Simulation summary

## CrN4Ta3 (R-3m)
MACE-MPA-0 (machine-learned potential) results
lowest zone-center optical phonon frequency (negative if imaginary): -49.70 cm⁻¹

## vacancy-ordered double perovskite Cl6Cs2Sn, biaxial ε_∥ = -3%, (110) plane
DFT (PBE) results
V/N: 33.4 Å³ per atom
observed: unstrained Cl6Cs2Sn (Fm-3m): volume = 30.97 Å³/atom (diffraction)

## CdS2Zn (P-4m2), under uniaxial strain of -4.5% in the [100] direction
PBE+D3 results
lowest zone-center optical phonon frequency (negative if imaginary): 64.71 cm⁻¹

## AgCo (R-3m)
DFT (r2SCAN) results
magnetization M: 0.93 μB per atom